Simulation summary

IrCoTa2Si2 (#115) | SevenNet-0 (machine-learned potential) (remark: without LO-TO splitting) | ω_max(Γ): 336 1/cm
CO2-I, at 4 GPa | rVV10 (remark: without LO-TO splitting) | ω_max(Γ): 2319 1/cm [expt.: CO2 (alpha-CO2 (cubic), Pa-3): highest zone-centre phonon 2344 cm⁻¹ (film, 65 K, infrared transmission spectroscopy)]
MgZnZr2P4O16 (C2/m) | SevenNet-0 (machine-learned potential) (remark: without LO-TO splitting) | ω_max(Γ): 1156 1/cm
anti-Ruddlesden-Popper Sr4Sb2O (#139) | MACE-MPA-0 (machine-learned potential) (remark: without LO-TO splitting) | ω_max(Γ): 258 1/cm
Gd3Se2F4 (#139) | r2SCAN (remark: without LO-TO splitting) | ω_max(Γ): 348 1/cm
Ca2CoRh3 (R-3m) | PET-OMat-S (machine-learned potential) (remark: without LO-TO splitting) | ω_max(Γ): 245 1/cm
MgGeN2 (Cm) | SevenNet-l3i5+D3(BJ) (machine-learned potential) (remark: without LO-TO splitting) | ω_max(Γ): 780 1/cm
Pb3Sr2O8 (#12) | MACE-MPA-0 (machine-learned potential) (remark: without LO-TO splitting) | ω_max(Γ): 516 1/cm
Zn2Cd5STe6 (#8) | PET-OMat-S+D3(BJ) (machine-learned potential) (remark: without LO-TO splitting) | ω_max(Γ): 280 1/cm
Pt7Nb6 (#166) | PBEsol (remark: without LO-TO splitting) | ω_max(Γ): 275 1/cm
FeNi5 (P4/mmm) | PBEsol (remark: without LO-TO splitting) | ω_max(Γ): 299 1/cm
CdAu4Hf (#12) | PBEsol (remark: without LO-TO splitting) | ω_max(Γ): 158 1/cm